First-principles data

At the PBE level, Ca2ZnSn (Amm2) shows a cell volume per atom of 29 Å³ per atom.

According to PET-OMat-S (machine-learned potential), CoNiSi2 (Pmm2) has a cell volume per atom of 11 Å³ per atom.

According to GFN1-xTB (tight binding), ordered AlP0.5As0.5 (Cm) has a cell volume per atom of 21 Å³ per atom.

According to SevenNet-0 (machine-learned potential), BNbO4 (I41/amd) has a cell volume per atom of 9 Å³ per atom. Measurements on BNbO4 (I41/amd) find a volume of 8.81 Å³/atom (diffraction).

According to PET-OMat-S (machine-learned potential), SbVO4 (I-4m2) (remark: not the ground state) has a cell volume per atom of 13 Å³ per atom.

At the LDA level, ReW2O9 (P-3m1) shows a cell volume per atom of 13 Å³ per atom.

According to bond-order (force field), cubic cadmium(II) selenide (F-43m) has a cell volume per atom of 28 Å³ per atom. As measured, CdSe (P63mc) has a volume of 28.05 Å³/atom (diffraction).

At the PET-OMat-S (machine-learned potential) level, PdNiSi2 (Pmc21) shows a cell volume per atom of 14 Å³ per atom.

At the r2SCAN+D3(BJ) level, ordered BeBr1.5Cl0.5 (Cm) shows a cell volume per atom of 25 Å³ per atom.

At the LDA level, Cs2SBr3I3 (R3m) shows a cell volume per atom of 34 Å³ per atom.

At the PBE level, HfTiN2 (P4/mmm) shows a cell volume per atom of 11 Å³ per atom.

At the PET-MAD-S 1.6 (machine-learned potential) level, Ti6VW3Si6 (P312) shows a cell volume per atom of 15 Å³ per atom.